Computed values

Ge2Si (C2/m), (100)-oriented surface, 12.0 Å film, hydrogen-capped; HSE06@PBE; valence band maximum below the vacuum level 4.7 eV
alumotantite (AlTaO4), (010)-oriented surface, 16.9 Å film; HSE06@PBE; valence band maximum below the vacuum level 8.3 eV
Al2GeSiO7 (Cm), (010)-oriented surface, 7.8 Å film; HSE06@PBE; valence band maximum below the vacuum level 8.8 eV
ZrTiO4 (P21/m), (010) surface, 5.4 Å film; PBEsol; valence band maximum below the vacuum level 7.4 eV
Hg2SSe (P3m1), (11-20) surface, 4.3 Å film; PBEsol; valence band maximum below the vacuum level 5.5 eV
alpha-cristobalite SiO2 (P41212), (100)-oriented surface, 5.1 Å film; HSE06; valence band maximum below the vacuum level 9.9 eV; vs observed: SiO2 (amorphous): ionisation energy 9.4 eV
rutile GeO2 (P42/mnm), (100)-oriented surface, 4.5 Å film; PBE+D3(BJ); valence band maximum below the vacuum level 8.4 eV
Al3P2As (P3m1), (11-20) surface, 5.9 Å film; PBEsol; valence band maximum below the vacuum level 5.5 eV
3R-MoS2 (R3m), isolated sheet, 5 layers; LDA (remark: doubtful); valence band maximum below the vacuum level 5.5 eV; vs observed: MoS2 (2H monolayer, P63/mmc): ionisation energy 6.02 eV (monolayer, UPS)
SiSn (P63mc), (10-10) surface, 7.3 Å film, hydrogen-capped; r²SCAN; valence band maximum below the vacuum level 4.7 eV
WSSe (P-3m1), isolated sheet, 2 layers; LDA; valence band maximum below the vacuum level 4.5 eV
CsSrBr3 (Pnma), (100)-oriented surface, 12.6 Å film; HSE06@PBE; valence band maximum below the vacuum level 7.5 eV
Hg2STe (R3m), (11-20)-oriented surface, 8.8 Å film; r2SCAN+D4; valence band maximum below the vacuum level 5.4 eV
zinc-blende CdS (F-43m), (110)-oriented surface, 14.6 Å film; LDA; valence band maximum below the vacuum level 6.2 eV; vs observed: CdS (phase not stated): ionisation energy 6.7 eV (single crystal, (110) face, 1x1 surface)
B1 NaH, (001)-oriented surface, 7.2 Å film; PBEsol; valence band maximum below the vacuum level 4.1 eV
zinc-blende BAs, (110)-oriented surface, 8.5 Å film; r2SCAN+D3(BJ); valence band maximum below the vacuum level 5.4 eV